UAuCu4 [F-43m, No. 216] by hybrid DFT (HSE06) (remark: not the ground state) => D(E) averaged from about 0.4 eV below to about 0.4 eV above EF 0.774 states/eV per atom, electron spin polarization in an energy window around EF 50.11 %, highest spin moment of any atom 2.061 μB
Nb4AlGeC2 [P-6m2, No. 187], (11-20) surface plane, 7.9 Å film by vdW-DF3-opt2 (remark: doubtful: it includes the strain energy of another functional's geometry) => surface energy σ 2.7 J m⁻²
Ca2CdSb2 [Pnma, No. 62], (010) surface plane, 9.2 Å film by SevenNet-l3i5+D3(BJ) (machine-learned potential) => surface energy σ 0.9 J m⁻²
TiTa6W [Pm-3, No. 200], substitutional Zr on the W site (Zr_W), 1 in 4 by DFT (PBEsol) => substitution energy E_sub 0.6 eV
Bi2Se2Te [R3m, No. 160], freestanding sheet, 2 layers by r2SCAN+D3(BJ) (remark: doubtful) => electron affinity 4.4 eV
Zr4TiC4N [Imm2, No. 44] by DFT (r2SCAN) => mean interatomic distance between zirconium and its 6 nearest neighbouring atoms 2.319 Å
Ti4C3Sb [C2/m, No. 12] by PET-MAD-S 1.6 (machine-learned potential) => cell volume per atom 13 Å³ per atom
Zr3VTe8 [R-3m, No. 166], freestanding sheet, 2 layers by HISS => calculated band gap Eg 0.0 eV
CoAgCu5 [I4mm, No. 107], neutral missing Cu atom (v_Cu) (site 1 of 5), 35-atom cell, from the pure elements by PET-OMat-S (machine-learned potential) => defect formation energy 1.3 eV
Ti4CrPd3 [P4/mmm, No. 123], neutral missing Pd atom (v_Pd) (13-fold site), 32-atom cell by r2SCAN+rVV10 => D(E) averaged from about 0.4 eV below to about 0.4 eV above EF 1.072 states/eV per atom
Sn [P63/mmc, No. 194], (0001) surface plane, 3.8 Å film, hydrogen-capped by DFT (r2SCAN) => electron affinity 4.2 eV
SiO2 [C2/c], Te substituting for Si (site 1 of 2), 1 in 12 by DFT (PBEsol) => substitution energy E_sub 6.7 eV
Sc5AlN6 [Cmmm, No. 65] by DFT (r2SCAN) => calculated widest gap in the density of states around EF 0.557 eV, calculated occupied-unoccupied gap 0.557 eV
Hf4Fe2PdPtSb4 [I-4, No. 82] by r2SCAN+rVV10 => me* 1.43 mₑ
BeTlCl3 [C2/m, No. 12], (110) surface plane, 13.5 Å film by TASK => electron affinity 1.1 eV
SeS2 [P1, No. 1], substitutional Ga on the Se site (Ga_Se) (site 1 of 2), 1 in 12 by r2SCAN+D3(BJ) => net spin magnetisation per cell 1 μB, highest spin moment of any atom 0.157 μB
Ti4ZnGe7 [I-4m2], Si substituting for Ge (site 3 of 5), 14.3% Si by HISS => D(E) averaged from about 0.4 eV below to about 0.4 eV above EF 0.294 states/eV per atom
BaTi5O11 [P21/c, No. 14], neutral missing Ti atom (v_Ti) (site 3 of 5), 68-atom cell by PBEsol+SOC => calculated widest gap in the density of states around EF 1.873 eV, calculated occupied-unoccupied gap 0.192 eV
Hf3Zr2TiAg6 [Cmm2] by MS-PBEl => calculated band gap Eg 0.0 eV
ordered In0.5Ga0.5BAs2 [P1, No. 1] by AK13 => calculated widest gap in the density of states around EF 0.703 eV, calculated occupied-unoccupied gap 0.703 eV
PdNi5Te8 [F-43m, No. 216] by hybrid DFT (HSE06) (remark: doubtful: it includes the strain energy of another functional's geometry) => formation energy per atom -0.3 eV per atom
wurtzite CdTe by Stillinger-Weber (force field) => cell volume per atom 34 Å³ per atom [experiment: CdTe (F-43m): volume = 34.01 Å³/atom (diffraction)]
Ti3Pt2NiGe3 [P3m1, No. 156], neutral missing Ti atom (v_Ti) (next to 6 Ge, 3 Ni and 1 Pt), 36-atom cell by DFT (r2SCAN) => average outward breathing displacement of the defect's nearest neighbours -0.009 Å, maximum displacement of a host atom from its unrelaxed position 0.124 Å
Ti4MoRh11 [Amm2], close pair by DFT (r2SCAN) => d_min(Mo–Mo) 2.644 Å